First-principles data

| Compound | Space group | System | Functional | Remark | Magnetization M [Bohr magnetons per atom] | observed |
|---|---|---|---|---|---|---|
| CaLaCoGa | F-43m | - | mBEEF | not the ground state | 0.33 | - |
| CoPt | P4/nmm, #129 | same cell size and shape as RuPt | LDA | - | 1.02 | unstrained CoPt (P4/mmm): saturation moment per atom = 1.2 μB (magnetization) |
| L21 VNi2Sn | - | - | rMS-RPBEl | - | 0.50 | - |
| VZnSe2 | P-4m2, #115 | - | HSE06+D3(BJ) | - | 0.00 | - |
| AgNi2AlO4 | I-42m, #121 | +2.4% (110) biaxial strain, out-of-plane dimension fixed | PBEsol+U | - | 0.50 | - |
| YCo2P2 | I4/mmm, #139 | -2.4% (100) biaxial strain | AM05 | - | 0.24 | - |
| EuMnCoP2 | I-4m2 | - | LDA+U | - | 1.40 | - |
| MnCoP4 | P2/m, #10 | same cell size and shape as MnRuP4 | r²SCAN | - | 0.18 | - |
| SmRh3C | Pm-3m, #221 | - | GGA-PBEsol | - | 1.03 | - |
| Na2NiBr5 | I4mm, #107 | - | GGA-PBEsol | - | 0.12 | - |
| PbInFeF6 | P3m1, #156 | - | GGA-PBEsol | - | 0.56 | - |
| FeNi5Ga2 | I4/mmm, #139 | - | HSEsol | doubtful: it relaxed to a cell whose proportions differ from the given one's by over 8% | 0.77 | - |